Computed values

BiInO3 (space group Pnma, No. 62); MACE-MPA-0 (machine-learned potential); atomic volume: 14.2 Å3/atom; vs experiment: volume = 13.99 Å³/atom (diffraction)
Rh2Sn (space group Pnma, No. 62); HSE06; atomic volume: 15.5 Å3/atom; vs experiment: volume = 15.94 Å³/atom (diffraction)
InGa6As7 (space group Cm, No. 8), P replacing As (PAs) (site 5 of 7), 1 of 21 replaced; r²SCAN; cell parameter a: 6.997 Å; b lattice parameter: 4.039 Å; lattice parameter c: 23.27 Å; average of the 4 shortest interatomic distances from the doping site: 2.400 Å; lattice volume change on a per-atom basis: -0.684 %
Ba3W2O9 (space group R-3c, No. 167); PET-OMAD-S (machine-learned potential); atomic volume: 14.6 Å3/atom; vs experiment: volume = 14.77 Å³/atom (diffraction)
CdSnO3 (space group P21/m, No. 11), (010) slab, t_film = 9.8 Å; HSEsol; computed direct gap Eg,dir: 2.376 eV; vs experiment: bulk CdSnO3 (Pnma): band gap = 3.0 eV (powder)
MnFeNiGa (space group F-43m); PET-OMat-S (machine-learned potential); formation energy: -0.17 eV per atom
NbS2Br2, sheet; r²SCAN; ionization potential: 5.90 eV
Cu2SnTe3 (space group Imm2, No. 44), (010) slab, t_film = 19.3 Å; HSE06 (remark: doubtful); electron affinity: 4.54 eV
NiPdCu4Zn6 (space group I4/mmm, No. 139); GGA-PBEsol; density of states within about 0.4 eV of the Fermi energy: 0.327 states/eV per atom; ω_max(Γ) of the simulation cell: 235.7 cm^-1
InGaBP3 (space group Cm, No. 8), (010) slab, t_film = 3.7 Å; LDA; electron affinity: 3.98 eV
Hf2GaN (space group R3m); HSE06; density of states within about 0.4 eV of the Fermi energy: 0.274 states/eV per atom
AuCu3Zn4 (space group P4/mmm, No. 123), Sn replacing Zn (SnZn), 1 of 16 replaced; HSE06 (remark: doubtful: it relaxed to a cell whose proportions differ from the given one's by over 8%); density of states within about 0.4 eV of the Fermi energy: 0.204 states/eV per atom